DFT-LDA gives tetragonal PdNiLa2 (P4/mmm, #123) a formation energy per atom of -0.45 eV atom⁻¹.
DFT-LDA gives monoclinic RhNaRb2I4Br2 (C2/m, #12) (remark: doubtful) a hole eff. mass (directional harmonic avg.) of 0.922 m₀.
PET-OMAD-S (machine-learned potential) gives AuSn2 (I4/mcm) a V/N of 23.0 Å³ per atom. In the lab, AuSn2 (Pbca) shows a volume of 23.88 Å³/atom (diffraction).
rev-vdW-DF2 gives MgPd2Zn3 (P6/mmm) a V/N of 16.2 Å³ per atom.
HSE gives tetragonal Cs2TeF4Br2 (I4/mmm, #139) a calculated band gap Eg of 3.40 eV.
vdW-DF2 gives orthorhombic NiPtB2 (Pmn21, #31) a N(E) within ~0.2 eV of EF of 0.424 states/eV per atom.
r²SCAN gives rhombohedral OsLuH6 (R-3m, #166) a N(E) within ~0.2 eV of EF of 0.112 states/eV per atom and a spin polarization near the Fermi level of -62.89 %.
HSE predicts that trigonal ZnPb5S6 (P-3m1, #164) (same cell size and shape as Pb5CdS6) has a calculated band gap Eg of 0.84 eV.
r²SCAN predicts that tetragonal Al7PSb6 (I-4m2, #119) has a frequency of the lowest Γ-point optical mode (negative values denote imaginary frequencies) of 44.90 cm⁻¹, a directionally averaged lattice thermal conductivity κL at 300 K of 29.77 W/m·K, an in-plane (⊥ c) lattice thermal conductivity at 300 K of 34.66 W/m·K and an average lattice thermal conductivity of the isotopically pure crystal at 300 K of 30.58 W/m·K.
GGA-PBEsol predicts that HfNbWC2 (R3m) has a bulk modulus of 256 GPa.
MACE-MPA-0 (machine-learned potential) predicts that tetragonal GeMoO4 (I41md, #109) has an elastic modulus C44 of 75.52 GPa, a maximum zone-centre phonon frequency ω_max of the modelled cell of 672.0 cm⁻¹, a ν (Hill average) of 0.318, a polycrystalline longitudinal elastic wave velocity vl of 7.308 km/s, a shear sound speed (polycrystalline) of 3.778 km/s and a θD from the mean sound velocity of 564.8 K.
r²SCAN predicts that Al2PSb (Pmc21) has a frequency of the lowest Γ-point optical mode (negative values denote imaginary frequencies) of 58.27 cm⁻¹, a directionally averaged lattice thermal conductivity κL at 300 K of 32.23 W/m·K and an average lattice thermal conductivity of the isotopically pure crystal at 300 K of 32.76 W/m·K.
r²SCAN gives BaZn (Pm-3m) a N(E) within ~0.4 eV of EF of 0.814 states/eV per atom, a directionally averaged bare plasma frequency of 4.957 eV and a directionally averaged resistivity–mean free path product of 13.64 10⁻¹⁶ Ω m².
r²SCAN predicts that SrCaMgP2 (Cmc21) has a static dielectric constant κ of 14.7.
PET-MAD-S 1.6 (machine-learned potential) predicts that orthorhombic CuRb3I2 (Immm, #71) (same cell size and shape as Rb3AuI2) has a frequency of the lowest Γ-point optical mode (negative values denote imaginary frequencies) of 26.12 cm⁻¹.
SevenNet-0 (machine-learned potential) predicts that rhombohedral InB4N2As3 (R3m, #160) has a frequency of the lowest Γ-point optical mode (negative values denote imaginary frequencies) of -83.47 cm⁻¹.
PET-OMAD-S (machine-learned potential) gives orthorhombic AlGaIn3P5 (Imm2, #44) a formation energy per atom of -0.30 eV atom⁻¹.
r²SCAN predicts that tetragonal RbHS (I4mm, #107) has a V/N of 28.9 Å³ per atom.
r²SCAN predicts that hexagonal CuAgRb2Te2 (P-6m2, #187) has a theoretical density of 5.012 g cm⁻³, a mean nearest-neighbor separation of 3.045 angstrom, a unit cell dimension a of 4.661 angstrom, a c of 10.52 angstrom and a ⟨d⟩ from the Rb site to its 12 NNs of 3.763 angstrom.
GGA-PBEsol gives tetragonal NiNbSi (P4/nmm, #129) a formation energy per atom of -0.76 eV atom⁻¹.
HSE gives orthorhombic GaV5 (Cmmm, #65) (same cell size and shape as V5Si) a N(E) within ~0.2 eV of EF of 0.803 states/eV per atom.
WC gives zincblende SiGe (biaxial ε∥ = +1.5%, (111) plane) a strain-induced change in total energy of 5.649 meV atom⁻¹ and an average in-plane stress (tensile positive) of 2.751 GPa.
GGA-PBEsol gives orthorhombic ZnAsS (Pmn21, #31) a frequency of the lowest Γ-point optical mode (negative values denote imaginary frequencies) of 52.00 cm⁻¹.
GGA-PBEsol gives rhombohedral BiLuO3 (R-3, #148) a V/N of 14.7 Å³ per atom.
HSE predicts that cubic YAgCs2Cl6 (Fm-3m, #225) has a calculated minimum direct band gap of 5.809 eV.
r²SCAN predicts that θ-Al2O3 (C2/m, #12) (+2.4% [100] uniaxial strain, lateral dimensions fixed) has a strain-induced change in total energy of 4.577 meV atom⁻¹ and a uniaxial stress σ (positive in tension) of 6.945 GPa.
PET-OMat-S (machine-learned potential) gives monoclinic ZrTl2Cl4IBr (Cm, #8) (biaxial ε∥ = +3%, (001) plane) a strain-induced change in total energy of 1.852 meV atom⁻¹ and an average in-plane stress (tensile positive) of 0.271 GPa.
GGA-PBEsol gives cubic Sc6Mg2BO (Fm-3m, #225) (remark: doubtful: the average over energy may be far from the value at the Fermi level itself, and can even change the other way) a N(E) within ~0.2 eV of EF of 1.301 states/eV per atom.
GGA-PBEsol predicts that tetragonal CdTe (P42/mnm, #136) has a directionally averaged lattice thermal conductivity κL at 300 K of 1.848 W/m·K, an in-plane (⊥ c) lattice thermal conductivity at 300 K of 1.655 W/m·K, a lattice thermal conductivity in the c direction at 300 K of 2.235 W/m·K and an average lattice thermal conductivity of the isotopically pure crystal at 300 K of 1.861 W/m·K. Experiment gives CdTe (F-43m) a thermal conductivity of 7.5 W/(m K) (300 K) and a thermal conductivity of 0.06 W/(cm K) (300 K). Experiment gives CdTe (zincblende, F-43m) a thermal conductivity of 6.28 W/(m K) (approximate).
r²SCAN gives rhombohedral CdCN2 (R-3m, #166) (+1.5% [11-20] uniaxial strain, lateral dimensions fixed) a frequency of the lowest Γ-point optical mode (negative values denote imaginary frequencies) of 182.8 cm⁻¹, a direction-averaged optical dielectric constant of 4.133 and a directionally averaged long-wavelength refractive index of 2.033.
GGA-PBEsol predicts that monoclinic Ba4P2ClBr (P2/m, #10) (remark: without LO-TO splitting) has a maximum zone-center phonon frequency (no LO-TO splitting) of 229 cm⁻¹.
GGA-PBEsol gives hexagonal BiMgLi (P63mc, #186) (remark: doubtful: the gap is so narrow that the bands may be crossed or inverted) a calculated minimum direct band gap of 0.126 eV. In the lab, BiMgLi (antifluorite type, F-43m) shows a band gap of 0.4 eV.